1. CsCl-type ZrRh: PBE volume 17.9 Å³/atom; vs experiment: volume = 17.24 Å³/atom (diffraction)
2. ordered Hg0.5Zn0.5Te (P-4m2, tetragonal): Stillinger-Weber (force field) volume 30.9 Å³/atom
3. Cd3B2Ge3C2 (P-6m2, hexagonal): PBEsol volume 15.3 Å³/atom
4. CsLuC2O6 (C2/c): PET-OMat-S (machine-learned potential) volume 15.8 Å³/atom
5. bismuth telluride (C2/c, monoclinic): PET-OMAD-S (machine-learned potential) volume 32.7 Å³/atom; vs experiment: Bi2Te3 (R-3m): volume = 33.87 Å³/atom (diffraction)
6. Li8VO6 (R-3, rhombohedral): LDA volume 7.8 Å³/atom
7. TiMoN2 (P63/mmc, hexagonal), at 16 GPa: r²SCAN volume 9.4 Å³/atom
8. HfTa2WC4 (R3m, rhombohedral), -1% biaxial strain in the (0001) plane: MACE-MPA-0 (machine-learned potential) volume 11.1 Å³/atom
9. Sr2RuFeO6 (Fm-3m, cubic): PBEsol (remark: doubtful) volume 11.6 Å³/atom
10. Al2Cu (P-3m1, trigonal): PBEsol volume 14.4 Å³/atom; vs experiment: Al2Cu (I4/mcm): volume = 14.96 Å³/atom (diffraction)
11. NaLuO2 (I41/amd, tetragonal), +2.25% biaxial strain in the (001) plane: PET-OMat-S (machine-learned potential) volume 13.2 Å³/atom
12. ordered CsSn0.5Ge0.5Cl3 (P4/mmm, tetragonal): PET-MAD-S 1.6 (machine-learned potential) volume 32.1 Å³/atom
13. Pb2ZrNbO6 (P4/mmm, tetragonal): MACE-MPA-0 (machine-learned potential) volume 14.4 Å³/atom
14. Mn2FePtZn4 (Pmmm, orthorhombic), -1% uniaxial strain along [100]: PET-OMat-S (machine-learned potential) volume 13.8 Å³/atom
15. NbMg (Pm-3m): PBEsol volume 18.2 Å³/atom
16. B2 HfRu: r²SCAN volume 16.9 Å³/atom; vs experiment: volume = 16.77 Å³/atom (diffraction)
17. NbMoS4 (P-6m2, hexagonal), +1% uniaxial strain along [1-100]: GFN1-xTB (tight binding) volume 17.1 Å³/atom
18. rock-salt HfN (Fm-3m), +2.4% biaxial strain in the (111) plane: PBEsol volume 11.7 Å³/atom; vs experiment: unstrained HfN (Fm-3m): volume = 11.53 Å³/atom (diffraction)
19. ZrTiNbN3 (Imm2, orthorhombic): MACE-MPA-0 (machine-learned potential) volume 11.0 Å³/atom
20. ordered As2S1.5Te1.5 (C2/m, monoclinic): rVV10 volume 26.1 Å³/atom
21. PbVCO (P3m1): PBEsol volume 15.6 Å³/atom
22. TiNiCuZn (P4mm, tetragonal): MACE-MPA-0 (machine-learned potential) volume 13.4 Å³/atom
23. GaBAs2 (R3m): PBEsol+D3 volume 18.1 Å³/atom
24. TiGe (Fm-3m): PBEsol volume 16.9 Å³/atom
25. ordered Hg0.5Zn0.5S (P3m1, trigonal), -1.6% biaxial strain in the (0001) plane: PET-OMAD-S+D3(BJ) (machine-learned potential) volume 21.0 Å³/atom
26. ZnGeSi2N4 (I-4): PBE volume 11.6 Å³/atom
27. shandite-type Co3Sn2S2, no spin: PBEsol volume 14.9 Å³/atom; vs experiment: Co3Sn2S2 (R-3m): volume = 15.54 Å³/atom (diffraction)
28. BaMg2Pb2 (P4/nmm), +1.5% biaxial strain in the (001) plane: PBEsol volume 30.2 Å³/atom; vs experiment: unstrained BaMg2Pb2 (P4/nmm): volume = 30.27 Å³/atom (diffraction)
29. γ-TiCu, at 16 GPa: EAM (force field) volume 13.2 Å³/atom; vs experiment: TiCu (P4/nmm) at ambient pressure: volume = 14.22 Å³/atom (diffraction)
30. Nb3AlC2 (P63/mmc, hexagonal): PET-OMAD-S (machine-learned potential) volume 13.3 Å³/atom
31. Ba2TiSnO6 (P4/mmm), -1.2% uniaxial strain along [001]: r²SCAN volume 13.4 Å³/atom
32. PtNi5 (P-3m1): MACE-MPA-0 (machine-learned potential) volume 12.0 Å³/atom